crystal & symmetry & system & method & remark & result & experimental value \\
\hline
ordered RhAl₀.₅In₀.₅ & Fm3̄m & (1,1) superlattice & r2SCAN+rVV10 & - & volume 15 Å³/atom & - \\
TaAg & Cmme & - & vdW-DF2 & doubtful: it includes the strain energy of another functional's geometry & ΔHf 0.2 eV atom⁻¹ & - \\
LaPtCu₂ & R3m & - & r2SCAN meta-GGA & - & ΔHf -0.6 eV atom⁻¹ & - \\
Mg₂SiGeO₆ & C2/m & (1,1) superlattice & DFT (PBEsol) & - & ΔHf -2.4 eV atom⁻¹ & - \\
Nb3In & Pm-3n & - & DFT (PBEsol) & - & volume 18 Å³/atom & volume = 18.64 Å³/atom (diffraction) \\
USbAsO₆ & Cm & (1,1) superlattice & HISS+SOC & - & theoretical band gap 3.4 eV & - \\
PbS₂ & I4/mcm & - & DFT (PBEsol) & - & volume 23 Å³/atom & - \\
Co₂GaGe & Fm3̄m & - & DFT (PBEsol) & - & unit-cell edge length a 5.734 Å; theoretical density 9.168 g/cm^3; mean NN distance 2.483 Å; average bond length from Co to its 8 closest atoms 2.483 Å & - \\